Computed values

Task: estimate the HSE result for charge-disproportionated CaFeO3.
Answer: net magnetic moment μ 0.80 Bohr magnetons per atom

Q: What does r²SCAN give for rhombohedral Ba3Lu2In2O9 (R3, #146)?
A: The net magnetic moment μ is 0.00 Bohr magnetons per atom.

Task: estimate the r²SCAN's bands fitted to HSE06's (with spin-orbit coupling) result for tetragonal OsInGa2 (P-421m, #113) (temperature: 300, bands: hse06, carriers: holes, doping: 19).
Answer: energy gap Eg of the band structure used, at the HSE06+SOC level 0.59 eV

Q: What does r²SCAN give for a (11-24) slab of theta-Ni2Si (P63/mmc, #194) (non-spin-polarized)?
A: The WF is 4.93 eV.
Experiment gives Ni2Si (Pnma) a work function of 4.9 eV.

Q: What does r²SCAN+rVV10 give for tetragonal HgZnSnTe4 (I-4, #82) (temperature: 300)?
A: The lattice contribution to the c-axis thermal conductivity at room temperature from Boltzmann transport theory at the r2SCAN level is 1.44 W/(m·K).

Q: What does r²SCAN, from the Fermi surface give for HfGe (Pnma)?
A: The average unscreened plasma frequency is 2.61 eV.

Q: What does HSE give for LiGa6Si (Imm2)?
A: The theoretical energy band gap is 0.98 eV.

Q: What does r²SCAN+rVV10 give for monoclinic Y3Sn2SbTe8 (C2/m, #12)?
A: The total (electronic + ionic) dielectric constant is 40.4.

Task: estimate the r²SCAN+rVV10, for the best-conducting or the mean polarisation result for KBa2Ag3Te6 (Pmmn).
Answer: lowest plasmon energy (best-conducting or mean polarization) 1.97 eV

Q: What does r²SCAN+rVV10 give for orthorhombic Ag2Ti2VO6(PO4) (Pna21, #33)?
A: The ρ is 4.38 g/cc, the energy relative to competing phases is 35 meV per atom and the atomization energy per atom is 5.72 eV atom⁻¹.

Q: What does r²SCAN+rVV10 give for tetragonal AgIn5Te8 (P-42m, #111)?
A: The phonon thermal conductivity κph in the direction where it is highest, from the Boltzmann equation with r2SCAN at room temperature is 2.19 W/(m·K).

Q: What does r²SCAN give for rhombohedral MgHfH4 (R-3m, #166)?
A: The ρ is 5.90 g/cc, the energy relative to competing phases is 33 meV per atom, the atomization energy per atom is 3.31 eV atom⁻¹ and the electronic density of states at the Fermi level N(EF) is 0.08 per eV per atom.

Task: estimate the r²SCANh result for monoclinic Mg2Ga2(CN2)5 (C2/c, #15).
Answer: theoretical minimum vertical gap between the valence and conduction bands 4.27 eV and ρ 3.05 g/cc

Task: estimate the a Pourbaix diagram (r²SCAN, with tabulated energies of ions and oxides) result for tetragonal Rb2K4O (I4/mmm, #139) (pH: 7).
Answer: ΔG_pbx (pH 7, 1.23 V) 3.06 eV atom⁻¹, mole fraction of constituent elements other than O and H leached or evolved as gas at 1.23 V, pH 7 100 % and volume ratio of oxygen-containing solid products to the parent phase at pH 7 and 1.23 V 0.0

Q: What does Boltzmann equation in the hybrid HSE06 give for trigonal CaSiTeO6 (P-31c, #163) (temperature: 300)?
A: The Tr(κph)/3 at room temperature at the HSE06 level is 13.6 W/(m·K), the lowest directional lattice thermal conductivity at room temperature from the Boltzmann transport equation with HSE06 is 5.65 W/(m·K), the lattice thermal conductivity anisotropy ratio κ_max/κ_min at room temperature (BTE, HSE06) is 3.12, the average fractional linewidth Γ/ω at room temperature from the HSE06 phonon BTE is 0.85 % and the wave-like tunneling fraction of κL at room temperature from the Boltzmann transport equation with HSE06 is 2.01 %.

Task: estimate the r²SCAN result for monoclinic KNaBaGa2O2N2 (P2/m, #10).
Answer: net magnetic moment μ 0.00 Bohr magnetons per atom

Task: estimate the r²SCAN result for orthorhombic Fe5Ni3 (Cmmm, #65).
Answer: net magnetic moment μ 2.06 Bohr magnetons per atom
As measured, Fe0.625Ni0.375 (alloy) has a saturation moment per atom of 1.914 μB (2 K, mean moment, mainly fcc).

Q: What does perturbation theory (r²SCAN) give for ZnSb2 (P41212) (temperature: 600, bands: hse06, carriers: holes, doping: 19)?
A: The clamped-ion permittivity ε∞ used for AMSET transport calculations is 12.9.

Q: What does r²SCAN give for cubic Ti4CO3 (Pm-3m, #221)?
A: The ⟨ε2^inter⟩ (λ = 800–2500 nm) is 42.5, the spectrally averaged (700–1350 nm) volume-normalised absorption of a small nanosphere in water is 2.4 μm² per μm³ and the spectrally averaged (400–700 nm) volume-normalised absorption of a small nanosphere in water is 41.5 μm² per μm³.

Q: What does Boltzmann equation in r²SCAN give for trigonal ordered LiZnIn0.5Ga0.5P2 (P3m1, #156)?
A: The r2SCAN BTE coherent share of κ_lat at room temperature is 6.36 %, the ratio of largest to smallest principal lattice thermal conductivity at room temperature from the phonon Boltzmann equation at the r²SCAN level is 1.84, the r2SCAN BTE phonon thermal conductivity κph in the direction of poorest heat conduction at room temperature is 2.16 W/(m·K), the r2SCAN BTE mode-averaged phonon linewidth normalized by frequency at room temperature is 3.27 % and the directionally averaged lattice contribution to the thermal conductivity at room temperature (DFT, r2SCAN) is 3.4 W/(m·K).

Q: What does r²SCAN+U give for orthorhombic Ba2CrO4 (Pnma, #62)?
A: The formation energy from the elements is -2.77 eV atom⁻¹.

Task: estimate the r²SCAN result for Nd2Cd6Se9 (P-31m).
Answer: formation energy from the elements -1.15 eV atom⁻¹

Task: estimate the Boltzmann equation in r²SCAN+rVV10 result for orthorhombic LiAg3Si2O6 (Pca21, #29) (temperature: 300).
Answer: direction-averaged lattice contribution to the thermal conductivity at room temperature from Boltzmann transport theory at the r2SCAN level 1.16 W/(m·K), r2SCAN BTE phonon thermal conductivity κph in the direction of poorest heat conduction at room temperature 0.96 W/(m·K), ratio of largest to smallest principal lattice thermal conductivity at room temperature from the phonon Boltzmann equation at the r²SCAN level 1.53, mean relative phonon linewidth at room temperature (dispersion-corrected r2SCAN) 5.2 % and off-diagonal share of the phonon thermal conductivity at room temperature (r2SCAN including dispersion interactions) 49 %

Task: estimate the r²SCAN+rVV10 result for rhombohedral KTiTe2 (R-3m, #166).
Answer: ρ 4.78 g/cc and atomization energy per atom 3.74 eV atom⁻¹